Measurements on HCrO2 (Pmn21) find a volume of 7.82 Å³/atom (diffraction).
Task: estimate the DFT (r2SCAN) result for bracewellite (HCrO$_{2}$).
Answer: volume 8.1 Å³ per atom

Q: What does DFT (r2SCAN) give for Cu4As2Se in P-6m2?
A: The crystal density is 6.242 g/cc, the average nearest-neighbor distance is 2.328 angstrom, the a is 3.941 angstrom, the lattice parameter c is 9.553 angstrom and the mean first-shell distance ⟨R⟩ for the Cu site is 2.418 angstrom.

Task: estimate the DFT-PBE result for ZrGe2SiO8 in C2 (-3% biaxial strain in the (001) plane).
Answer: volume 16.6 Å³ per atom

Q: What does DFT-PBEsol give for rhombohedral Ag$_{5}$As in #155 (under biaxial strain of -1.6% in the (0001) plane)?
A: The a is 4.952 angstrom, the lattice parameter c is 14.16 angstrom, the crystal density is 10.18 g/cc, the average nearest-neighbor distance is 2.858 angstrom, the shortest As nearest-neighbour distance is 2.859 angstrom and the maximum first-shell bond length around arsenic is 2.880 angstrom.

Task: estimate the DFT (r2SCAN) result for CsPbBr2Cl in P4/mmm (+1.6% biaxial strain in the (100) plane, other dimensions held).
Answer: effective mass of electrons 0.25 m0

Task: estimate the DFT-PBE result for orthorhombic MgGeAs$_{2}$ in #33 (remark: doubtful: it includes the strain energy of another functional's geometry).
Answer: ΔH$_{f}$ -0.26 eV/atom

Q: What does TPSS give for cubic TiAl$_{3}$?
A: The volume is 15.5 Å³ per atom.

Q: What does DFT (r2SCAN) give for hexagonal HfRhGe in #189 ((0001) plane strained biaxially by +2%, remaining dimensions unchanged) (remark: doubtful)?
A: The E(ε) − E(0) is 15.34 meV atom⁻¹.